Simulation summary

| compound | symmetry | system | method | remark | result | experiment |
|---|---|---|---|---|---|---|
| alpha-dititanium trioxide | - | - | r2SCAN+rVV10 | - | isotropic shear modulus 96.9 GPa; isotropic Young's modulus 256 GPa; isotropic Poisson's ratio 0.320; elastic constant C11 363 GPa; elastic constant C12 166 GPa; elastic constant C13 188 GPa | shear modulus 94.51 GPa (α-Al2O3 type, 296 K, Hill average of single-crystal constants, ultrasonic pulse), Poisson's ratio 0.302 (α-Al2O3 type, 296 K, Hill average of single-crystal constants, ultrasonic pulse) |
| M'-yttrium orthotantalate | P2/c | - | hybrid DFT (HSE06) | - | volume 12.3 Å³/atom | volume 12.25 Å³/atom (diffraction) |
| Cs2CdGe3S8 | P212121 | - | PBE0 | - | calculated band gap 4.31 eV | band gap 3.38 eV (orthorhombic) |
| Y3Fe5O12 | Ia-3d | - | BEEF-vdW | - | volume 12.2 Å³/atom | volume 11.85 Å³/atom (diffraction) |
| As2Mn2Zn | P-3m1 | - | BLYP | - | formation energy -0.03 eV/atom | - |
| BaSm2Ti4O12 | Pm | - | DFT (r2SCAN) | - | volume 12.2 Å³/atom | - |
| columbite-type nickel(II) niobate | - | lattice parameters and atomic positions from r2SCAN+U | hybrid DFT (HSE06) | - | calculated band gap 4.15 eV | band gap 2.2 eV (columbite-type orthorhombic) |
| Ca3Cr2Si3O12 | Ia-3d | - | AM05 | - | isotropic shear modulus 87.5 GPa; isotropic Young's modulus 220 GPa; isotropic Poisson's ratio 0.256; elastic constant C11 286 GPa; elastic constant C12 82.0 GPa; elastic constant C13 82.0 GPa | shear modulus 92 GPa (uvarovite, garnet, single crystal, 298 K), C11 304 GPa (uvarovite, garnet, single crystal, 298 K), C12 91 GPa (uvarovite, garnet, single crystal, 298 K) |
| Sr | Fm-3m | - | DFT (r2SCAN) | - | cohesive energy 1.78 eV per atom | cohesive energy 164 kJ/mol (0 K) |
| eta-AuSn4 | Ccce | - | hybrid DFT (HSE06) | - | lattice constant a 6.599 Å; lattice constant b 11.798 Å; lattice constant c 6.534 Å | a = 6.516 Å (298 K, Bond X-ray diffractometry, on the paper's own axes) |
| BLi2Pd3 | P4332 | - | rVV10 | - | lattice constant a 6.859 Å | a = 6.753 Å |
| Ag2I3O11V | Pbca | - | r2SCAN+D3 | - | volume 14.0 Å³/atom | - |
| Sn4As3 | R-3m | - | PBE0 | - | formation energy -0.01 eV/atom | - |
| SbTeI | C2/m | on the r2SCAN+rVV10 structure | B3LYP | it relaxed far from the starting structure | calculated band gap 1.65 eV | SbTeI (phase not stated): optical gap 1.25 eV (along c, E parallel to c) |
| brownmillerite dicalcium ferrite | - | - | r2SCAN+D3 | - | bulk modulus 141 GPa | - |
| As2In2Sr | P63/mmc | - | revTPSS | - | volume 28.3 Å³/atom | - |
| HfRh3 | Pm-3m | - | vdW-DF-cx | - | formation energy -0.75 eV/atom | - |
| CsSCN (caesium thiocyanate) | Pnma | - | hybrid DFT (HSE06) | - | calculated band gap 5.43 eV | - |
| normal spinel magnesium aluminium oxide | - | - | HSE06+D3 | - | isotropic shear modulus 108 GPa; isotropic Young's modulus 277 GPa; isotropic Poisson's ratio 0.282; elastic constant C11 293 GPa; elastic constant C12 171 GPa; elastic constant C13 171 GPa | shear modulus 104 GPa (spinel, ceramic, hot-pressed, theoretically dense), Young's modulus 240 GPa (spinel, ceramic, 293 K), Poisson's ratio 0.26 (spinel, ceramic, Raytran spinel), C11 282 GPa (spinel, 298 K), C12 155 GPa (single crystal) |
| β-germanium disulphide | - | geometry optimized at the r²SCAN+rVV10 level | HSE06 with spin-orbit coupling | - | calculated band gap 3.47 eV | GeS2 (phase not stated): band gap 3.4 eV |
| Na2WO4 | Fd-3m | - | r2SCANh | - | lattice constant a 9.073 Å | a = 9.13 Å (298 K, time-of-flight neutron powder diffraction) |
| γ′-trinickel aluminide | Pm-3m | - | vdW-DF3-opt2 | - | volume 11.1 Å³/atom | - |
| BaTi5O11 (barium pentatitanate) | P21/c | - | r2SCAN+D4 | - | calculated band gap 3.14 eV | - |
| CdCl2-type nickel diiodide | R-3m | at the r2SCAN+U+rVV10 geometry | r2SCAN+U+rVV10 with independent particles and HSE06's gap, where absorption reaches 1 per μm | by direct transitions alone, 0.37 eV above the indirect gap | calculated optical gap 2.73 eV | band gap 1.4 eV (300 K, photocurrent spectroscopy) |
| 2H-stannic sulfide | P-3m1 | - | LAK | - | lattice constant a 3.719 Å; lattice constant c 6.129 Å | a = 3.65, c = 5.89 Å (CdI2 type) |
| Ni3Sn-type LaAl3 | P63/mmc | - | revPBE+D3 | - | formation energy -0.41 eV/atom | formation enthalpy -176 kJ/mol (powder, direct calorimetry) |
| rock-salt cobaltous oxide | Fm-3m | lattice parameters and atomic positions from r2SCAN+U | hybrid DFT (HSE06) | on the structure from r²SCAN+U, of the electrons alone, at long wavelengths | refractive index 2.22; birefringence 0.0120 | refractive index 2.3 (at 589 nm) |
| tetragonal dimanganese boride | I4/mcm | - | r2SCAN0 | - | lattice constant a 5.459 Å; lattice constant c 4.801 Å | a = 5.148, c = 4.208 Å (CuAl2 type, X-ray diffraction) |
| β-gallium monosulfide | - | - | PBE+D3 | - | elastic constant C33 38.9 GPa; elastic constant C44 9.5 GPa; elastic constant C66 41.4 GPa | C33 38 GPa (Brillouin scattering by Polian et al.), C44 8 GPa (295 K, ultrasound), C66 44.3 GPa (Brillouin scattering by Polian et al.) |
| Cu2ZnSnS4 (copper zinc tin sulphide) | I-4 | - | SCAN | - | formation energy -0.55 eV/atom | formation enthalpy -468 kJ/mol (at 298 K, by reaction calorimetry from simple sulphides) |
| NaH3Se2O6 (sodium trihydrogen selenite) | P21/c | - | r2SCAN+D3 | - | lattice constant a 5.771 Å; lattice constant b 4.735 Å; lattice constant c 11.547 Å; cell angle β 118.57 degrees | - |
| kesterite CZGeSe | - | geometry: r2SCAN | r2SCAN with spin-orbit coupling | - | calculated least direct gap 0.28 eV | band gap 1.38 eV (powder, diffuse reflectance) |